DFT results

* tetradymite-type Sb2SeTe2, -1% biaxial strain parallel to (0001): DFT (LDA) softest optical mode frequency at q = 0 (negative if unstable) 50.73 cm^-1
* SiSn (P3m1, #156), (0001) plane strained biaxially by -1.5%, remaining dimensions unchanged: hybrid DFT (HSE06) theoretical minimum direct energy gap 1.011 eV
* Ga2AlP3 (P3m1, #156), -1.2% biaxial strain parallel to (0001): DFT (PBEsol) cell length a 3.808 Å, c lattice constant 18.98 Å, density 3.612 g/cm3, mean distance to the closest neighbouring atom 2.342 Å, shortest Ga–neighbor distance in the first coordination shell 2.340 Å, distance from Ga to its farthest first-shell neighbor 2.357 Å
* IrCuAl4 (P4/mmm, #123): DFT (PBE) mean density of states in a window of roughly ±0.2 eV centred on E_F 0.416 states/eV per atom
* HfZrN2 (P4/mmm, #123), +2% biaxial strain parallel to (001): DFT (PBEsol) out-of-plane strain ε_⊥ for the (001) orientation -0.655 %
* HgP4 (P4_12_12, #92): PET-OMat-S (machine-learned potential) (remark: without LO-TO splitting) maximum zone-center phonon frequency (no LO-TO splitting) 424 cm^-1
* CoNiTi2O6 (R3), +1.2% uniaxial strain along [0001]: DFT (PBEsol) (remark: not the ground state) theoretical E_gap 0.17 eV
* CdZnSe2 (P63mc), +1.5% biaxial strain in the (0001) plane: Stillinger-Weber (force field) (remark: without LO-TO splitting) maximum zone-center phonon frequency (no LO-TO splitting) 312 cm^-1
* SiGe (P-6m2, #187): PBE0 theoretical minimum direct energy gap 1.837 eV
* TiMo3 (Pm-3n, #223): DFT (r2SCAN) mean density of states in a window of roughly ±0.2 eV centred on E_F 0.868 states/eV per atom
* Co2TlSe2 (I4/mmm): DFT (PBE) magnetization M 0.35 μB/atom
* Mn2TlSb2 (Iba2, #45): DFT (PBE) atomic volume 25.0 Å³/atom
* InScZnO4 (R3m), -0.8% biaxial strain in the (11-20) plane: DFT (PBEsol) atomic volume 12.5 Å³/atom
* Zn5Se4Te (I-4m2, #119), [110]–[001] shear strain: +4.5%: DFT (PBEsol) theoretical E_gap 0.90 eV
* SiO2 (silica) (Ima2, #46), -1.2% biaxial strain parallel to (001): non-SCC DFTB (tight binding) total energy per atom referenced to zero strain 2.003 meV/atom, avg. in-plane stress (+ = tension) -1.597 GPa
* dolomite-type MgCdC2O6 (R-3), +3.6% shear strain between [1-100] and [0001]: DFT (PBE) static dielectric constant 8.4
* AuCuSn2 (P-3m1, #164), +2.4% [0001] uniaxial strain: DFT (PBEsol) (remark: doubtful) uniaxial stress (+ tensile, − compressive) 2.863 GPa
* W2MnNi3Ga2 (Pn-3m, #224): DFT (PBE) formation energy from the elements 0.01 eV/atom
* LaCuSTe (P21/c), -1.5% biaxial strain in the (010) plane: PBE+D3 theoretical minimum direct energy gap 0.353 eV
* Lu6AuHg (Pm-3): PET-MAD-S 1.6 (machine-learned potential) C11 135.9 GPa, C12 50.41 GPa, C44 -46.45 GPa
* Ta3WC4 (R-3m), at 5 GPa: PET-OMAD-S (machine-learned potential) atomic volume 10.6 Å³/atom
* MoGa4 (Immm, #71), keeping the CrGa4 lattice: DFT (PBE) magnetization M 0.11 μB/atom
* Mg2GeSiO6 (R3): DFT (r2SCAN) (remark: doubtful: it includes the strain energy of another functional's geometry) formation energy from the elements -2.69 eV/atom
* PbGeC2 (P-4m2, #115), keeping the PbSiC2 lattice: DFT (LDA) softest optical mode frequency at q = 0 (negative if unstable) 135.1 cm^-1
* cristobalite-type BAsO4 (I-4): PW91 theoretical minimum direct energy gap 4.807 eV
* Ti3SiSe8 (C2/m, #12), -2.4% biaxial strain parallel to (100): GFN1-xTB (tight binding) mean density of states in a window of roughly ±0.4 eV centred on E_F 1.072 states/eV per atom, total energy per atom referenced to zero strain 9.450 meV/atom, avg. in-plane stress (+ = tension) -3.875 GPa
* 2H-NbS2 (P63/mmc): PBE+D3(BJ) (remark: without LO-TO splitting) maximum zone-center phonon frequency (no LO-TO splitting) 399 cm^-1; vs measured: NbS2 (3-layer polytype, R3m): highest zone-centre phonon = 450 cm⁻¹ (Raman spectroscopy)
* Sb3As (R-3m, #166), +1.5% biaxial strain parallel to (0001): DFT (PBE) softest optical mode frequency at q = 0 (negative if unstable) 42.80 cm^-1
* Ga2TeSe (P6_3mc, #186), +1.5% biaxial strain parallel to (0001): PBE+D3(BJ) cell length a 3.993 Å, c lattice constant 16.11 Å, density 5.167 g/cm3, mean distance to the closest neighbouring atom 2.523 Å, shortest Se–neighbor distance in the first coordination shell 2.546 Å, distance from Se to its farthest first-shell neighbor 2.546 Å
* PtNiGe2 (Pmc2_1, #26): PET-OMat-S (machine-learned potential) atomic volume 15.2 Å³/atom
* Sn3Se5S, sheet: revPBE (remark: doubtful) conduction band minimum below the vacuum level 5.19 eV
* AlN (aluminum nitride) (P6_3/mmc, #194), initial space group P63/mmc: MACE-MPA-0 (machine-learned potential) ΔE relative to the WZ phase 685.3 meV/atom